Computed values

[DFT-r2SCAN] MgTi₃Mo₂Cu₂ [P4/mmm]: ΔHf = -0.08 eV/atom
[DFT-r2SCAN] TiFeSb [F4̄3m]: net magnetization = 0.33 μB/atom
[PBEsol] Si: the Si(001) surface with 1 B and 4 Cl added, structure d3e789: E − E_start = -0.74 eV
[DFT-r2SCAN] IrPS [Pca2₁], (010) face: surface formation energy = 1.11 J m⁻²
[DFT-PBE] CoBe₃ [Pm3̄m], (110) face, spin-restricted: surface formation energy = 2.29 J m⁻²
[LDA] scandium in aluminum at 550°C: impurity–vacancy exchange barrier = 0.808 eV, attempt frequency ν0 = 6.40 THz, overall activation energy for diffusion of solute atoms = 1.64 eV, decimal logarithm of the solute diffusion coefficient in square centimetres per second = -11.57
[DFT-PBE] Sr₃Pb [Pm3̄m]: ΔHf = -0.32 eV/atom
[DFT-r2SCAN] BaCu₄Se₃ [Cmcm]: net magnetization = 0.00 μB/atom
[DFT-r2SCAN] Hf7Ti4N12 [R-3m]: ΔHf = -1.80 eV/atom
[DFT-r2SCAN] HfZrGe2 [P21/c]: ΔHf = -0.79 eV/atom
[DFT-r2SCAN] LaMgSi [Pnma], (001) face: E_vac − EF = 2.36 eV
[GW (G0W0 from r2SCAN)] delafossite CuCoO2 [R-3m], start: r²SCAN: calculated energy gap = 1.26 eV
[DFT-r2SCAN] ReAlSi [Pnma]: mass density = 9.95 g/cc, ΔE vs. competing phases = 44 meV/atom, cohesive energy per atom = 5.70 eV/atom
[DFT-r2SCAN] GdNiIn [P6̄2m], Hᵢ: single-atom hydrogen binding energy in the host = 0.80 eV, volume occupied by a single inserted H atom = 1.8 Å3, M_tot(host cell + one H atom) − M_tot(host cell) = -0.28 μ_B
[DFT-r2SCAN] ScAlCO [P6₃mc]: ΔHf = -1.93 eV/atom
[DFT-r2SCAN] CsIrGe [Cmcm]: ΔHf = -0.34 eV/atom
[r2SCAN+rVV10] delta-NiIn [Pm-3m]: ΔHf = -0.14 eV/atom; vs observed: NiIn (P6/mmm): formation enthalpy -47.3 kJ/mol (at 298 K)
[DFT-r2SCAN] LiBa₃Pd₆Ag₂ [R3̄m], (0001) face, differently terminated: surface formation energy = 0.62 J m⁻²
[r2SCAN+rVV10] CsNa2YCl6 [P21]: mass density = 2.87 g/cc, ΔE vs. competing phases = 42 meV/atom, cohesive energy per atom = 3.94 eV/atom
[r2SCAN+rVV10] CsRbPtGe [P2₁/m]: volume per atom = 36.6 A^3/atom
[r2SCAN+rVV10] BaSrPdAg [F-43m]: volume per atom = 28.6 A^3/atom
[DFT-r2SCAN] Hf₃IrGa₅ [P6̄2m]: volume per atom = 16.9 A^3/atom
[DFT-PBE] PtNbS₂ [P6̄m2], (101̄1) face: surface formation energy = 0.97 J m⁻²
[r2SCAN+rVV10] MgIBr [P3̄m1]: volume per atom = 30.4 A^3/atom